Computed values

With MACE-MPA-0 (machine-learned potential), we obtain for As2 Ba1 Pt2 Sr1 (P-3m1) a c44 of 28.21 GPa, a Poisson's ratio (Voigt–Reuss–Hill average) of 0.301, a longitudinal wave velocity of the polycrystalline aggregate of 3.657 km/s, a speed of sound (shear waves, polycrystal) of 1.950 km/s and a Debye temperature ΘD from the average sound velocity of 221.4 K. Calculations on LiLa2CuO2S2 (P-4m2) (+1.6% biaxial strain in the (100) plane) with r2SCAN+D4 yield a volume per atom of 17 Å³ per atom. Calculations on Ba3IrO6 (C2/m) with r2SCAN (remark: not the ground state) yield a magnetization M of 0.3 μB per atom. Calculations on titanium monosilicide (TiSi) (Cmcm) with r2SCAN+D3(BJ)+SOC yield a volume per atom of 14 Å³ per atom. With PBEsol, we obtain for Cu2 Na1 Se4 V1 (P-42m) (remark: without LO-TO splitting) an ω_max(Γ) of 359 cm-1. Calculations on Ag1 Ba1 Cu1 O2 (C2/c) with optB86b-vdW yield an electron band mass of 1.28 m0. With HSE06, we obtain for Ba2 Ca1 Na3 P2 Sb1 (Amm2) a calculated energy band gap of 1.6 eV. Measurements on Mg1 Ni2 Sb1 (Fm-3m) find a volume of 13.84 Å³/atom (diffraction). With BLYP, we obtain for Mg1 Ni2 Sb1 (Immm) a volume per atom of 16 Å³ per atom. With HSE06, we obtain for La2Co8AlGa (Immm) a volume per atom of 17 Å³ per atom. In the lab, ZrSiO4 (I41/amd) shows a volume of 10.99 Å³/atom (diffraction). Calculations on zirconium orthosilicate (ZrSiO4) (P63mc) with r2SCAN yield a volume per atom of 23 Å³ per atom. Calculations on As4 Au2 Ba3 Zn2 (P-3m1) (uniaxial strain ε = +1.5% along [1-100]) with r2SCAN+D4 yield a calculated energy band gap of 0.0 eV. With GW (G0W0@HSE06), we obtain for Ca1 Cu1 F1 Te1 (P4/nmm) (-1.5% equibiaxial strain in (001)) a calculated smallest direct gap of 2.967 eV.